Calculated properties

1. HgIBr (Cmc2_1): r2SCAN+rVV10 atomic volume 35.5 Å3/atom
2. K3BaCoHf4O12 (P3m1): r2SCAN+rVV10 atomic volume 13.9 Å3/atom
3. Mo3S4 (R-3): r²SCAN atomic volume 19.3 Å3/atom [experiment: volume = 18.99 Å³/atom (diffraction)]
4. In4Te2S (Pnnm): r2SCAN+rVV10 atomic volume 29.5 Å3/atom